Si2CGe (Pmn21)
functional: DFT-PBEsol
heat of formation: 0.16 eV atom⁻¹

GaGe<sub>2</sub>SbTe<sub>5</sub> (P3m1, #156), Pb substitutional on Sb, 1 in 4
functional: rVV10
a: 4.278 Å
unit cell dimension c: 17.04 Å
mean dopant-site bond length (CN = 6): 3.223 Å
volume change per atom: 0.210 %

ordered Sn<sub>0.5</sub>Ge<sub>0.5</sub>Se<sub>2</sub>, In substitutional on Ge in a sheet, 25% In
functional: PBE+D3
remark: doubtful
net magnetic moment of the simulation cell (spin only): 0.383 μ_B
maximum local spin moment: 0.019 μ_B

Pb6SnGeI16, sheet
functional: MACE-MPA-0 (machine-learned potential)
mixing energy relative to isostructural Pb<sub>3</sub>SnI<sub>8</sub> and Pb<sub>3</sub>GeI<sub>8</sub> sheets: -0.193 meV/atom

Ni<sub>2</sub>In<sub>3</sub> (P-3m1, #164)
functional: DFT (LDA)
a: 4.303 Å
unit cell dimension c: 5.235 Å
measured: a = 4.39 Å (experimental value quoted from a crystallographic compilation)

LaPd2Si2 (I4/mmm), (100) surface, 4.3 Å film
functional: DFT-PBE
electronic DOS in a window of about ±0.2 eV centered on the Fermi energy: 0.768 states/eV per atom

TaW, slab model of the (010) surface, about 9 Å thick ({110} on the underlying cubic axes), with Nb for the outermost Ta
functional: rSCAN
electronic DOS in a window of about ±0.2 eV centered on the Fermi energy: 0.753 states/eV per atom

2H-SiC (P6<sub>3</sub>mc, #186), N substitutional on C, 1 in 24
functional: DFT-r2SCAN
a: 3.067 Å
unit cell dimension c: 5.044 Å
mean dopant-site bond length (CN = 4): 1.907 Å
volume change per atom: -0.518 %

Ga<sub>2</sub>AlP<sub>3</sub>(010) (Imm2, #44), 11.7 Å film
functional: DFT (LDA)
computed energy band gap: 1.09 eV

Mg<sub>4</sub>SnSiO<sub>8</sub> (F-43m, #216)
functional: DFT-PBE
remark: doubtful
hole effective mass (harmonic mean over directions): 3.663 m_e

LaLuO3 (Pnma), (001) surface, 11.6 Å film
functional: PBE+D3(BJ)
conduction band minimum below the vacuum level: 1.52 eV

Na<sub>3</sub>In<sub>2</sub>CoO<sub>6</sub> (C2/m, #12)
functional: DFT-PBEsol
cell volume per atom: 11.4 Å³/atom

Zn4Se3O (P-43m)
functional: AM05
cell volume per atom: 19.3 Å³/atom

AuCuIn (Cmcm)
functional: LDA (VWN)
electronic DOS in a window of about ±0.2 eV centered on the Fermi energy: 0.280 states/eV per atom

CoCuAl(110) (F-43m, #216), 3.9 Å film
functional: DFT-PBEsol
work function: 4.37 eV

FeSe (P4/nmm, #129), two-dimensional (2D) nanosheet, 4 layers
functional: DFT (LDA)
remark: doubtful
work function: 4.20 eV
measured: FeSe (P4/nmm): work function = 5.05 eV (on the (001) face, by laser photoemission, on a cleaved crystal)

ilmenite-type ZnSnO3 (R-3), (0001) surface, 9.5 Å film
functional: DFT-PBE
ionisation energy: 6.87 eV

zinc-blende GaSb (F-43m), (110) surface, 8.6 Å film
functional: DFT-HSE06
ionisation energy: 4.90 eV
measured: ionisation energy = 4.91 eV ((110) face)

ordered In<sub>0.75</sub>Ga<sub>0.25</sub>S, two-dimensional (2D) nanosheet
functional: DFT-PBEsol
remark: doubtful: the cell and its end members may not have kept one structure
mixing energy relative to isostructural InS and GaS sheets: 12.84 meV/atom

beta-Si<sub>3</sub>N<sub>4</sub>(0001) (P6<sub>3</sub>/m, #176), 4.3 Å film
functional: RPBE
conduction band minimum below the vacuum level: 4.32 eV
measured: Si3N4 (amorphous): electron affinity = 2 eV

K2TaNbO6 (Fm-3m), Ca substituting for K, 1 in 8
functional: DFT-r2SCAN
a: 7.989 Å
volume change per atom: -0.125 %

monoclinic CuF<sub>2</sub>(001) (P2<sub>1</sub>/c, #14), 11.7 Å film
functional: RPBE
electronic DOS in a window of about ±0.2 eV centered on the Fermi energy: 0.729 states/eV per atom

In4Al2As3Sb3 (P1), neutral Al vacancy (next to 3 As and 1 Sb), 24-atom cell
functional: DFT-r2SCAN
computed occupied-unoccupied gap: 0.000 eV

GeSb<sub>2</sub>SeTe<sub>3</sub>, neutral antisite Ge on the Se sublattice in a sheet, 28-atom cell, from the pure elements
functional: DFT (LDA)
remark: doubtful: it includes the strain energy of another functional's geometry
ΔE<sub>f</sub>: 1.50 eV

c-BN
functional: PET-OMAD-S (machine-learned potential)
heat of formation: -1.39 eV atom⁻¹
measured: formation enthalpy = -266.1 kJ/mol (cubic (c-BN), 298 K)

ordered W<sub>0.5</sub>Mo<sub>0.5</sub>Si<sub>2</sub> (C2/m, #12), neutral Si vacancy (next to 3 Mo, 5 Si and 2 W), 36-atom cell, from the pure elements
functional: PET-OMAD-S (machine-learned potential)
ΔE<sub>f</sub>: 2.16 eV

NaLaO<sub>2</sub> (R-3m, #166)
functional: DFT-r2SCAN
cell volume per atom: 16.0 Å³/atom

TaNbO5 (Pm), N substituting for O (next to 2 Ta), 1 in 20
functional: DFT (LDA)
net magnetic moment of the simulation cell (spin only): 1 μ_B
maximum local spin moment: 0.489 μ_B

ordered HfGe<sub>0.5</sub>Si<sub>1.5</sub> (C2, #5)
functional: DFT-PBE
cell volume per atom: 16.6 Å³/atom

Pb2Be2MgS5 (C2/m)
functional: DFT-r2SCAN
remark: doubtful: it includes the strain energy of another functional's geometry
heat of formation: -0.83 eV atom⁻¹

ordered Ge<sub>0.5</sub>Sn<sub>0.5</sub>O<sub>2</sub>(010) (Cmmm, #65), 13.3 Å film
functional: DFT-r2SCAN
nearest-neighbor distance averaged over all atoms: 1.927 Å
height difference between the highest and lowest nuclei in the film: 12.43 Å
shortest nearest-neighbor distance: 1.841 Å

FeB-type YNi(001), 5.4 Å film
functional: DFT-PBEsol
surface energy σ: 1.36 J/m²